DFT results

CaNi3 [R-3m] was studied in PBEsol, where its volume equals 13.9 Å³/atom.
Mn2VAl [Fm-3m] was studied in r²SCAN, where its calculated band gap equals 0.00 eV.
LaAcTi2O6 [R32] was studied in r²SCAN, where its largest atomic moment equals 0.63 μB, its magnetisation equals 0.18 T, its size of the spin polarisation at Fermi level equals 99 % and its lead of parallel spins over the best other order equals 4.3 meV per magnetic atom.
(SOCl2)(PO2Cl3) [P1] was studied in r²SCAN+rVV10, where its volume equals 22.4 Å³/atom.
La6Co13Sn [I4/mcm] was studied in r²SCAN, where its calculated band gap equals 0.00 eV.
Within r²SCAN+U, AgCsF6Ni [Imma] is found to have a volume of 16.4 Å³/atom.
Sn3Y [Amm2] was studied in r²SCAN, where its energy of formation equals -0.36 eV/atom. As measured, Sn3Y (Pm-3m) has a formation enthalpy of -209.2 kJ/mol, or -0.5421 eV/atom (calorimetry).
Within PET-MAD, harmonic (on a structure that the potential relaxed and DFT didn't), Br5Cs2SrTl [P2_1/m] is found to have a lowest optical phonon at Γ (negative if imaginary) by a learned potential of 22 cm⁻¹, a highest phonon at Γ without the LO shift by a learned potential of 142 cm⁻¹, a lowest phonon among the waves that double the cell (negative if imaginary) by a learned potential of 11 cm⁻¹, a most imaginary phonon (negative, or 0 if there is none) by a learned potential of 0 cm⁻¹, a top of the phonon spectrum by a learned potential of 162 cm⁻¹ and a mean phonon frequency by a learned potential of 70 cm⁻¹.
Within r²SCAN+rVV10, LiCr(CN2)2 [C2/c] is found to have an energy of formation of -0.49 eV/atom.
Within HSE06, AlFLi2O2 [P-3m1] is found to have a calculated band gap of 8.68 eV.
Within r²SCAN, Fe2Mn2N [P4/mmm] is found to have a shear modulus of 99 GPa and a Young's modulus of 249 GPa.
Within HSE06+D3, Hg3S4Tl2 [C2/c] is found to have a volume of 24.6 Å³/atom. Experiment gives it a volume of 25.07 Å³/atom (293 K, diffraction).